First-principles data

r²SCAN predicts that BV in No. 166 has a mean atomic volume of 9.6 Å3/atom. When BV (Cmcm) is measured, the volume is 9.16 Å³/atom (295 K, diffraction).